DFT results

formula  space group  case  measured  functional  remark  result
ordered Sc0.5In0.5N  I41/amd  -  -  LAK  -  calculated band gap 2.23 eV
BaPdLiIn  R3m  -  -  HSE06  -  min. optical phonon freq. at Γ (imag. as negative) 52.78 cm-1
In2AlAs2Sb  I-4m2  -  -  PET-MAD-S 1.6 (machine-learned potential)  without LO-TO splitting  maximum zone-center phonon frequency (no LO-TO splitting) 338 cm-1
NaFeSe3  R-3  -  -  PBEsol  -  Debye temperature ΘD from the average sound velocity 156.3 K
bcc V  -  -  volume = 13.89 Å³/atom (diffraction)  revTPSS  -  average volume per atom 13.1 Å^3/atom
ordered Mg0.25Zn0.75O  Cmmm  uniaxial strain ε = -3.6% along [100]  -  PBEsol  -  E_strained − E_unstrained 9.467 meV per atom; σ_uniaxial (tensile > 0) -8.509 GPa
RbK4CuSb2  R-3m  -  -  PBEsol+D4+SOC  -  average electron effective mass 0.19 m0
SrCaSi  P42/mmc  -  -  PBEsol  without LO-TO splitting  maximum zone-center phonon frequency (no LO-TO splitting) 226 cm-1
ordered LiCl0.75Br0.25  Pm-3m  +2.4% biaxial strain parallel to (001)  -  r2SCAN  -  average volume per atom 18.3 Å^3/atom
NaYO2  P63/mmc  -  -  r2SCAN+rVV10+SOC  -  calculated band gap 4.64 eV
Ti4Cr  I4/m  -  -  r2SCAN  -  average volume per atom 16.0 Å^3/atom
Au6LiAg  Cmmm  -  -  PBEsol  -  min. optical phonon freq. at Γ (imag. as negative) 54.28 cm-1
ordered Sc2Se2.5S0.5  Pm  -  -  r2SCAN  -  ρ 4.147 g/cm^3; mean nearest-neighbor separation 2.613 Å; lattice parameter a 6.660 Å; cell parameter along the b axis 3.847 Å; c-axis lattice parameter 9.743 Å; β (conventional cell) 103.3 °
ordered Ga0.5Al0.5P0.75Sb0.25  C2  -  -  GFN1-xTB (tight binding)  -  average volume per atom 22.8 Å^3/atom
RaPbSe2  R-3m  -  -  DD-r2SCANH  -  calculated band gap 2.45 eV
HfPt8  I4/mmm  -  -  r2SCAN-L  -  enthalpy of formation -0.53 eV/atom